Simulation summary

GaCuO2 (P4mm) by PBE+D3(BJ) (remark: doubtful) → unit-cell parameter c 3.183 Å
BiSb3SeTe5 (R3m), -1.5% [001] uniaxial strain by PBE+D3(BJ) → unit-cell parameter c 58.28 Å, mass per unit volume 6.954 g/cm^3, mean NN distance 3.007 Å, shortest bond length from Bi to its first coordination sphere 3.042 Å, longest Bi–neighbour distance in the first coordination sphere 3.243 Å
NbTa2N3 (R32), -1.6% equibiaxial strain in (10-10) by LDA → unit-cell parameter c 8.419 Å, mass per unit volume 13.38 g/cm^3, mean NN distance 2.175 Å, shortest bond length from Nb to its first coordination sphere 2.181 Å, longest Nb–neighbour distance in the first coordination sphere 2.199 Å, perpendicular strain ε⊥ along the (10-10) normal 1.036 %
Nb5ZrN6 (R32), +4.5% equibiaxial strain in (10-10) by r²SCAN → unit-cell parameter c 17.45 Å, mass per unit volume 7.652 g/cm^3, mean NN distance 2.236 Å, shortest bond length from Nb to its first coordination sphere 2.216 Å, longest Nb–neighbour distance in the first coordination sphere 2.331 Å, perpendicular strain ε⊥ along the (10-10) normal -2.470 %
KCuNbN2 (P-4m2), -0.8% biaxial strain in the (100) plane by PBEsol → unit-cell parameter c 6.174 Å, mass per unit volume 4.478 g/cm^3, mean NN distance 2.203 Å, shortest bond length from K to its first coordination sphere 2.822 Å, longest K–neighbour distance in the first coordination sphere 3.093 Å, perpendicular strain ε⊥ along the (100) normal 0.593 %
YbMg2SbBi (P3m1), -0.75% uniaxial strain along [0001] by PBE (remark: doubtful) → unit-cell parameter c 7.548 Å, longest Mg–neighbour distance in the first coordination sphere 3.365 Å
AuCuO2 (P-3m1) by PBEsol (remark: doubtful) → unit-cell parameter c 6.075 Å
ScMgSe2I (I-4m2), at 4.5 GPa by r²SCAN (remark: doubtful) → unit-cell parameter c 15.91 Å
Co2GaAl (P4/mmm), +1.6% biaxial strain in the (100) plane by PBE → unit-cell parameter c 5.809 Å, mass per unit volume 7.447 g/cm^3, mean NN distance 2.494 Å, shortest bond length from Co to its first coordination sphere 2.493 Å, longest Co–neighbour distance in the first coordination sphere 2.499 Å, perpendicular strain ε⊥ along the (100) normal -1.543 %
FeLiP (P4/nmm) by PBEsol (remark: doubtful) → unit-cell parameter c 5.867 Å [lab value: a = 3.692, c = 6.031 Å (powder X-ray diffraction)]
NbTiBa2O6 (P4/mmm) by PBEsol (remark: doubtful) → unit-cell parameter c 8.040 Å
ZnMgO2 (I-42d), +1% equibiaxial strain in (100) by PBEsol → unit-cell parameter c 9.284 Å, mass per unit volume 4.245 g/cm^3, mean NN distance 1.974 Å, shortest bond length from Zn to its first coordination sphere 1.983 Å, longest Zn–neighbour distance in the first coordination sphere 1.984 Å, perpendicular strain ε⊥ along the (100) normal -1.575 %
AlCo2Ir (P4/mmm) by PBEsol (remark: doubtful) → unit-cell parameter c 6.818 Å
InAlN2 (P3m1), +2% biaxial strain in the (10-10) plane by PBEsol → unit-cell parameter c 5.558 Å, mass per unit volume 5.331 g/cm^3, mean NN distance 1.967 Å, shortest bond length from N to its first coordination sphere 1.888 Å, longest N–neighbour distance in the first coordination sphere 2.208 Å, perpendicular strain ε⊥ along the (10-10) normal -1.498 %
NbPb2ScO6 (Pmm2) by r²SCAN (remark: doubtful) → unit-cell parameter c 4.284 Å, shortest bond length from Nb to its first coordination sphere 1.814 Å
Sr2N (R-3m), -0.5% uniaxial strain along [0001] by PBEsol → unit-cell parameter c 20.56 Å [lab value: unstrained Sr2N (anti-CdCl2 type, R-3m): a = 3.857, c = 20.696 Å (neutron powder diffraction)]
Cs2AgBiBr6 (P4/mmm), +1.5% uniaxial strain along [100] by PBEsol → unit-cell parameter c 11.37 Å, mass per unit volume 4.862 g/cm^3, mean NN distance 2.978 Å, shortest bond length from Ag to its first coordination sphere 2.795 Å, longest Ag–neighbour distance in the first coordination sphere 2.869 Å, mean strain normal to the load axis -0.402 %
SnRuSr2O6 (I4/m), -1% equibiaxial strain in (100) by PBE (remark: not the ground state) → unit-cell parameter c 8.113 Å, mass per unit volume 6.244 g/cm^3, mean NN distance 2.123 Å, shortest bond length from Ru to its first coordination sphere 1.968 Å, longest Ru–neighbour distance in the first coordination sphere 2.038 Å, perpendicular strain ε⊥ along the (100) normal 0.937 %
Ge2Sn3S5Se5 (P3m1) by rev-vdW-DF2 (remark: doubtful) → unit-cell parameter c 29.69 Å
Pb5SeTe4 (R-3m), -3% uniaxial strain along [11-20] by PBEsol → unit-cell parameter c 55.89 Å, mass per unit volume 8.431 g/cm^3, mean NN distance 3.154 Å, shortest bond length from Pb to its first coordination sphere 3.057 Å, longest Pb–neighbour distance in the first coordination sphere 3.216 Å, mean strain normal to the load axis 0.990 %
In4S3Se3 (R32), -3.6% equibiaxial strain in (10-10) by PBE → unit-cell parameter c 17.73 Å, mass per unit volume 5.465 g/cm^3, mean NN distance 2.615 Å, shortest bond length from Se to its first coordination sphere 2.636 Å, longest Se–neighbour distance in the first coordination sphere 2.906 Å, perpendicular strain ε⊥ along the (10-10) normal 4.388 %
Ti2SrBaO6 (I4mm), +3% [100] uniaxial strain by PBEsol → unit-cell parameter c 7.839 Å, mass per unit volume 5.576 g/cm^3, mean NN distance 2.103 Å, shortest bond length from O to its first coordination sphere 1.887 Å, longest O–neighbour distance in the first coordination sphere 2.032 Å, mean strain normal to the load axis -0.819 %
IrLaRbO4 (I4mm), -1% equibiaxial strain in (100) by PBE → unit-cell parameter c 12.70 Å, mass per unit volume 7.888 g/cm^3, mean NN distance 2.138 Å, shortest bond length from Rb to its first coordination sphere 2.547 Å, longest Rb–neighbour distance in the first coordination sphere 2.901 Å, perpendicular strain ε⊥ along the (100) normal 1.496 %
CaCN2 (R-3m), +0.5% equibiaxial strain in (0001) by PBEsol → unit-cell parameter c 14.74 Å, mass per unit volume 2.307 g/cm^3, mean NN distance 1.539 Å, shortest bond length from C to its first coordination sphere 1.235 Å, longest C–neighbour distance in the first coordination sphere 1.235 Å, perpendicular strain ε⊥ along the (0001) normal -0.272 % [lab value: unstrained CaCN2 (CsCl2I type, R-3m): a = 3.67, c = 14.85 Å; unstrained CaCN2 (R-3m): density = 2.29 g/cm³ (given as specific gravity)]
tetragonal SrHfO3 (I4/mcm) by PBEsol (remark: doubtful) → unit-cell parameter c 8.250 Å
AlB5P6 (P-6m2) by PBE+D3(BJ) (remark: doubtful) → unit-cell parameter c 20.88 Å
Co7AgO8 (R-3m) by PBE (remark: doubtful) → unit-cell parameter c 15.84 Å
Hg2Cd2O3S (P4/mmm) by PBEsol (remark: doubtful) → unit-cell parameter c 9.779 Å
Nb5C2N3 (R-3m), +1% equibiaxial strain in (10-10) by PBE → unit-cell parameter c 39.21 Å, mass per unit volume 7.883 g/cm^3, mean NN distance 2.207 Å, shortest bond length from C to its first coordination sphere 2.183 Å, longest C–neighbour distance in the first coordination sphere 2.199 Å, perpendicular strain ε⊥ along the (10-10) normal -0.744 %
C (R-3m), +1% uniaxial strain along [1-100] by rev-vdW-DF2 → unit-cell parameter c 20.56 Å, mass per unit volume 2.193 g/cm^3, mean NN distance 1.426 Å, shortest bond length from C to its first coordination sphere 1.426 Å, longest C–neighbour distance in the first coordination sphere 1.435 Å, mean strain normal to the load axis -0.052 % [lab value: unstrained C (phase not stated): density = 3.52 g/cm³ (denser of two forms listed)]
TaTiBa2O6 (P4/mmm), +1.2% equibiaxial strain in (100) by PBEsol → unit-cell parameter c 8.190 Å, mass per unit volume 7.416 g/cm^3, mean NN distance 2.172 Å, shortest bond length from O to its first coordination sphere 2.006 Å, longest O–neighbour distance in the first coordination sphere 2.076 Å, perpendicular strain ε⊥ along the (100) normal -0.657 %
MoWO6 (P4/n), +2% [100] uniaxial strain by PBEsol → unit-cell parameter c 7.919 Å, mass per unit volume 5.682 g/cm^3, mean NN distance 1.818 Å, shortest bond length from Mo to its first coordination sphere 1.733 Å, longest Mo–neighbour distance in the first coordination sphere 1.901 Å, mean strain normal to the load axis -0.063 %